Calculations on ordered Ga$_{0.75}$Al$_{0.25}$As [P$\bar{4}$3m] (at the lattice parameters of Ga$_{3}$AlP$_{4}$) with v2-sregTM yield a calculated smallest direct gap of 1.373 eV. In experiments on Ga0.75Al0.25As (alloy, F-43m), the band gap is 1.81 eV (film, 300 K, direct, reflectivity).
Calculations on rock-salt CaO (under biaxial strain of -3% in the (111) plane, other dimensions fixed) with MS0 yield an energy relative to the unstrained cell of 25.10 meV/atom and a mean in-plane stress, positive in tension of -9.750 GPa.
Calculations on MgZn5O6 [P3m1] with PBEsol (remark: doubtful) yield a mean electronic relative permittivity of 4.685 and a long-wavelength refractive index (mean over directions) of 2.164.
With optB88-vdW, we obtain for famatinite-type Cu$_{3}$AsSe$_{4}$ (+1.5% [110]/[001] shear strain) a density of states within about 0.2 eV of the Fermi level of 0.316 states/eV per atom.
Calculations on LuHfZr$_{2}$N [P4/mmm] with r2SCAN yield an energy of formation of -0.71 eV per atom.
With PBEsol, we obtain for Nb$_{2}$PbC [P6$_{3}$/mmc] a density of states within about 0.2 eV of the Fermi level of 0.427 states/eV per atom, a shear modulus (Hill average) of 80.03 GPa, a Young's modulus (Hill average) of 206.1 GPa, an elastic constant C11 of 270.7 GPa, an elastic constant C12 of 100.1 GPa and an elastic constant C13 of 118.5 GPa.
With PBEsol, we obtain for Nb$_{3}$RuCN$_{2}$ [Immm] a bulk modulus of 271 GPa.
With revPBE0, we obtain for CuSi2P3 [Imm2] (-3% biaxial strain in the (100) plane, other dimensions held) a calculated band gap of 0.80 eV.
Calculations on BaScAs [P4/nmm] with MACE-MPA-0 (machine-learned potential) yield a volume of 34.1 Å³ per atom.
Calculations on Na2CdSnTe4 [I-4] (on the lattice of Na2ZnSnTe4) with r2SCAN yield a lowest optical phonon at the zone centre (negative if imaginary) of 22.46 cm⁻¹.
With r2SCAN, we obtain for CsCuCdS$_{2}$ [Cmme] a mean electron mass of 0.39 electron masses.
Calculations on In$_{2}$Al$_{2}$PAs$_{3}$ [P3m1] with PBEsol yield an energy of formation of -0.30 eV per atom.
With PET-OMAD-S (machine-learned potential), we obtain for In5As2Sb3 [I-4m2] a lowest optical phonon at the zone centre (negative if imaginary) of 35.84 cm⁻¹, a mean lattice thermal conductivity at 300 K of 7.272 W/(m K), a lattice thermal conductivity across the c axis at 300 K of 8.141 W/(m K) and a mean lattice thermal conductivity at 300 K with a single isotope of each element of 7.290 W/(m K).
Calculations on HfZrSnS$_{6}$ [Cm] with r2SCAN+D3(BJ) yield a shortest distance from Zr to its first shell of neighbours of 2.525 Å and a longest distance from Zr to its first shell of neighbours of 2.650 Å.
With N12, we obtain for ZnSc2InN [P4/mmm] (on the lattice of MgSc2InN) (remark: without LO-TO splitting) a top optical phonon of 382 cm⁻¹.
With HSE06, we obtain for TaRuPtPd [Pmmm] an energy of formation of -0.60 eV per atom.
With r2SCAN, we obtain for SnNi$_{3}$Ge$_{2}$ [P6/mmm] a lowest optical phonon at the zone centre (negative if imaginary) of 70.61 cm⁻¹.
Calculations on NiCo3GeSi3 [R3] with PBEsol yield a volume of 11.0 Å³ per atom.
With PBEsol, we obtain for Sr2Mg3O5 [Immm] (+1.6% uniaxial strain along [001]) a volume of 12.9 Å³ per atom.
With PBEsol, we obtain for Nb$_{2}$Zr$_{4}$B$_{3}$C [C2] an elastic Debye temperature of 405.8 K.
Calculations on rhombohedral Sb (+1.12% [1$\bar{1}$00]/[0001] shear strain) with r2SCAN yield a density of states within about 0.2 eV of the Fermi level of 0.052 states/eV per atom, an energy relative to the unstrained cell of 0.368 meV/atom and a shear stress of 0.310 GPa.
Calculations on VMn$_{2}$ [I4/mmm] with PBEsol yield a volume of 11.1 Å³ per atom.
With PBEsol, we obtain for zinc-blende Si$_{0.5}$Ge$_{0.5}$ (biaxially strained by +1.2% in the (111) plane) a volume of 21.6 Å³ per atom.
Calculations on Cd2Zn2S3Se [Cmm2] (+3.6% uniaxial strain along [010], other dimensions held) with r2SCAN+D3(BJ) yield a calculated band gap of 1.50 eV.
Calculations on MoPt2-type VPt$_{2}$ with vdW-DF-cx yield a calculated band gap of 0.00 eV.
With r2SCAN, we obtain for TiMoPtNi [Pmmm] an energy of formation of -0.43 eV per atom.
With r2SCAN, we obtain for Bi$_{2}$WO$_{6}$ [Aea2] (P = 8 GPa) (remark: without LO-TO splitting) a top optical phonon of 1045 cm⁻¹. Experiment gives Bi2WO6 (orthorhombic Aurivillius, Pca21) at ambient pressure a highest zone-centre phonon of 816 cm⁻¹ (powder, 300 K, Raman).
Calculations on TiNiRu$_{5}$ [P4/mmm] with BEEF-vdW yield an energy of formation of 0.21 eV per atom.
With r2SCAN, we obtain for RhAg$_{5}$ [P4/mmm] a volume of 16.6 Å³ per atom.
With TM, we obtain for Mn$_{2}$Ga$_{2}$Ge [P$\bar{3}$m1] (remark: doubtful: the cell isn't fully relaxed) a density of states within about 0.2 eV of the Fermi level of 0.529 states/eV per atom, a spin polarisation near the Fermi level of 17.42 % and a largest spin moment on one atom of 2.113 μB.
With SG4, we obtain for Hf$_{2}$ZrRh [P4/mmm] a density of states within about 0.2 eV of the Fermi level of 0.905 states/eV per atom, a mean Fermi velocity of 3.558 10⁵ m/s, a shear modulus (Hill average) of 56.07 GPa, a Young's modulus (Hill average) of 147.6 GPa, an elastic constant C11 of 203.2 GPa and an elastic constant C12 of 119.2 GPa.
Calculations on Y$_{2}$Ag$_{2}$Se$_{3}$S [Cm] (P = 2 GPa) with MACE-MPA-0 (machine-learned potential) yield a volume of 24.8 Å³ per atom.